Benchmark for half-Heusler ScAuSn (F-43m)

Volume
- calculated, DFT-PBE: 23.02 Å³/atom
- calculated, PET-MAD-S 1.6 (machine-learned potential): 22.49 Å³/atom
- calculated, optB88-vdW: 23.09 Å³/atom
- calculated, DFT (LDA): 21.41 Å³/atom
- calculated, MACE-MPA-0+D3(BJ) (machine-learned potential): 22.31 Å³/atom
- calculated, MACE-MPA-0 (machine-learned potential): 23.23 Å³/atom
- calculated, r2SCANh: 22.36 Å³/atom
- calculated, DFT-HSE06: 22.46 Å³/atom
- calculated, PET-OMat-S (machine-learned potential): 23 Å³/atom
- calculated, RPBE: 23.55 Å³/atom
- calculated, OFR2: 22.1 Å³/atom
- calculated, rev-vdW-DF2: 22.51 Å³/atom
- calculated, DFT-PBEsol: 22.05 Å³/atom
- calculated, DFT-r2SCAN: 22.51 Å³/atom
- expt.: 22.04 Å³/atom (diffraction)